Simulation summary

| Crystal | Space group | System | Theory | Cell volume per atom [Å^3/atom] | expt. |
|---|---|---|---|---|---|
| CsCdCoH6 | P312 | - | r²SCAN | 13.7 | - |
| GeSb2Te4 | I-4m2 | - | MACE-MPA-0 (machine-learned potential) | 32.1 | - |
| Li3Ge | Fm-3m | - | SevenNet-l3i5 (machine-learned potential) | 15.0 | - |
| Sc2PSe | Pmmn | - | PET-MAD-S 1.6 (machine-learned potential) | 19.6 | - |
| Hf2Ti2Cu3 | P3m1 | - | PBEsol | 15.4 | - |
| CuSbTe3 | Cmc21 | - | PBEsol | 30.1 | - |
| ordered Zr0.5Ti0.5PdSi | R3m | - | HSE06 | 17.5 | - |
| HfAgSiAs | P4/nmm | - | SOGGA | 16.9 | - |
| Co2NiAg | P21/m | - | PET-OMat-S (machine-learned potential) | 12.6 | - |
| Cd4OS3 | Pmn21 | -3% uniaxial strain parallel to [100] | SevenNet-l3i5 (machine-learned potential) | 23.3 | - |
| B4 ZnO | - | -1.2% biaxial strain parallel to (10-10) | PBEsol | 11.7 | unstrained ZnO (P63mc): volume = 11.90 Å³/atom (298 K, diffraction) |
| MgAg2SiOSe3 | Cm | - | OFR2 | 21.0 | - |